## cubic perovskite BaRuO₃, [110]–[001] shear strain: +0.75%
DFT (PBEsol) results
N(E) within ~0.2 eV of EF: 0.677 states/eV per atom
near-EF spin polarization: 3.70 %
largest on-site spin moment: 0.647 μB
total energy per atom referenced to zero strain: 0.201 meV per atom
tangential stress: 0.694 GPa

## V2N in P-3m1, on the lattice of Ta2N
r2SCAN meta-GGA results
N(E) within ~0.2 eV of EF: 0.638 states/eV per atom
avg. Fermi velocity vF: 3.104 10⁵ m/s

## SrCaHfSnO₆ in F4̄3m, no. 216
r2SCAN meta-GGA results
density: 6.439 g/cm3
mean NN distance: 2.198 Å
lattice parameter a: 8.130 Å
average distance from the Sn site to its 6 nearest neighbors: 2.028 Å

## GaAlN₂ in P3m1, no. 156, P3m1 ordering, 17% unlike pairs
MACE-MPA-0 (machine-learned potential) results
heat of formation: -1.00 eV per atom

## Nb2O5 in Pmmn
MACE-MPA-0 (machine-learned potential) results
remark: without LO-TO splitting
highest optical phonon frequency at Γ: 931 cm⁻¹
experimental value: Nb2O5 (H, P2/m): highest zone-centre phonon = 995 cm⁻¹ (298 K)

## AuCu₆ in R3̄m, no. 166, ε = -1.5% along [0001], all other strain components zero
EAM (force field) results
total energy per atom referenced to zero strain: 2.232 meV per atom
uniaxial stress (tension positive): -3.754 GPa

## GaAlAs2 in P3m1, +3.6% biaxial strain in the (0001) plane
GW (G0W0@PBEsol) results
computed direct band gap: 0.975 eV

## rhombohedral KNbO₃ in R3m, no. 160
vdW-DF-cx results
V/N: 12.9 Å^3/atom
experimental value: KNbO3 (P4mm): volume = 12.98 Å³/atom (diffraction)